Simulation summary

PBE predicts that BiFeO3 (R3m) has a density of states within about 0.2 eV of the Fermi level of 0.521 states/eV per atom, a spin polarisation near the Fermi level of -57.46 % and a largest spin moment on one atom of 2.756 μB. Experiment gives BiFeO3 (R3c) an ordered moment of 3.9 μB (for Fe, give or take 0.2, including the spin that spreads onto neighbouring oxygen, at 5 K, by inelastic neutron scattering, on a single crystal).
r²SCAN+rVV10 gives In4S3Te3 (C2/m, no. 12) a density of states within about 0.2 eV of the Fermi level of 0.107 states/eV per atom.
r2SCAN predicts that O6RuSr2Zr (I4/m, no. 87) (remark: doubtful: the average over energy may be far from the value at the Fermi level itself, and can even change the other way) has a density of states within about 0.2 eV of the Fermi level of 0.277 states/eV per atom.
LDA predicts that CrS2Se2Ta (P3m1, no. 156) (+1.5% equibiaxial strain in (0001)) has a density of states within about 0.2 eV of the Fermi level of 0.576 states/eV per atom, an energy relative to the unstrained cell of 6.175 meV/atom and a mean in-plane stress, positive in tension of 3.530 GPa.
PBE gives Si2Ti (I4/mmm, no. 139) a density of states within about 0.2 eV of the Fermi level of 0.764 states/eV per atom and a mean Fermi velocity of 4.365 10⁵ m/s.
GFN1-xTB (tight binding) gives MoPtSe4 (C2/m, no. 12) (remark: doubtful: it relaxed to a cell whose proportions differ from the given one's by over 8%) a density of states within about 0.2 eV of the Fermi level of 0.790 states/eV per atom.
PBEsol predicts that La2Au4AgPb (R-3m) has a density of states within about 0.2 eV of the Fermi level of 0.399 states/eV per atom.
PBE gives Br3IPb4Si (P-43m, no. 215) (lattice parameters set to Ca4SiIBr3 values) (remark: doubtful) a density of states within about 0.2 eV of the Fermi level of 0.349 states/eV per atom.
MS2 gives CCrMo (P3m1, no. 156) (lattice parameters set to HfMoC values) (remark: doubtful) a density of states within about 0.2 eV of the Fermi level of 0.837 states/eV per atom, a mean Fermi velocity of 2.208 10⁵ m/s, a spin polarisation near the Fermi level of 29.90 % and a largest spin moment on one atom of 2.262 μB.
r2SCAN gives CrMnP2 (P-3m1, no. 164) (remark: doubtful) a density of states within about 0.2 eV of the Fermi level of 0.600 states/eV per atom, a mean Fermi velocity of 3.040 10⁵ m/s, a spin polarisation near the Fermi level of -36.44 % and a largest spin moment on one atom of 2.461 μB.
PBEsol predicts that rock-salt CrN (Fm-3m, no. 225) (remark: not the ground state) has a density of states within about 0.2 eV of the Fermi level of 1.119 states/eV per atom, a mean Fermi velocity of 2.606 10⁵ m/s, a spin polarisation near the Fermi level of 51.69 % and a largest spin moment on one atom of 1.737 μB. When it is measured, the ordered moment is 2.4 μB (for Cr, in the orthorhombic phase below the Néel point, by neutron diffraction).
PBE gives L12 Fe3Pt a density of states within about 0.2 eV of the Fermi level of 1.121 states/eV per atom, a mean Fermi velocity of 3.091 10⁵ m/s, a spin polarisation near the Fermi level of -60.82 % and a largest spin moment on one atom of 2.719 μB. When Fe3Pt (Pm-3m) is measured, the ordered moment is 2.7 μB (ordered fcc, for Fe).
PBEsol gives CoRh (P3m1, no. 156) (lattice parameters set to CoFe values) a density of states within about 0.2 eV of the Fermi level of 1.293 states/eV per atom, a spin polarisation near the Fermi level of -1.66 % and a largest spin moment on one atom of 1.455 μB.
r2SCAN predicts that GeSiTi2 (C2/m, no. 12) has a density of states within about 0.2 eV of the Fermi level of 0.496 states/eV per atom.
optB86b-vdW gives NiO2 (Cmcm) a density of states within about 0.2 eV of the Fermi level of 0.590 states/eV per atom.
LDA gives MoSe4Ti (P-6m2, no. 187) a density of states within about 0.2 eV of the Fermi level of 0.246 states/eV per atom.